Computed values

Calculations on the (0001) face of β-N4Sn3 in P63/m, No. 176 (3.4-Å-thick slab) with PBEsol yield an electron affinity (EA) of 4.91 eV.
Calculations on the N_C defect (site 1 of 3) in C3Ge2Si3Sn2 in P3m1, No. 156 (substitution level 1/9) with PBEsol yield an energy of substitution of -0.67 eV.
With HSE06, we obtain for the (1 0 0) face of Pb6S5Se in C2/m, No. 12 (19.2-Å-thick slab) an electron affinity (EA) of 3.88 eV.
Calculations on AlN6Sc3Y2 in Cm, No. 8 with PBEsol yield a unit-cell parameter a of 10.62 Å, a unit-cell edge length b of 3.198 Å and a c-axis lattice parameter of 9.341 Å.
Calculations on the (0 1 0) face of Ge3SSeTe in Cm, No. 8 (10.0-Å-thick slab) with HSE06@PBE yield a theoretical smallest direct gap of 1.103 eV.
Calculations on Sr2H3NO6 in P-62m with PBE yield a theoretical density of 3.424 g/cm^3, a mean nearest-neighbour (NN) spacing of 1.353 Å, a unit-cell parameter a of 6.700 Å, a c-axis lattice parameter of 3.596 Å and an average distance from Sr to its 15 nearest neighbors of 2.804 Å. When it is measured, a = 6.604, c = 3.558 Å (single crystal, single-crystal X-ray diffraction).
Calculations on Bi2Sb2Se3Te2S in Cm with SevenNet-l3i5+D3(BJ) (machine-learned potential) yield a polycrystalline shear modulus in the Voigt-Reuss-Hill approximation of 15.83 GPa, a Young's modulus E in the Hill approximation of 41.76 GPa, a maximum phonon frequency at Γ (simulation cell) of 224.3 1/cm and a ΔE_mix vs. Cm Bi2Sb2Se3Te3 and Cm Bi2Sb2Se3S3 of 10.81 meV atom⁻¹.
With MACE-MPA-0 (machine-learned potential), we obtain for AsCu6SbSe8 in Amm2, No. 38 an enthalpy of formation of -0.17 eV per atom.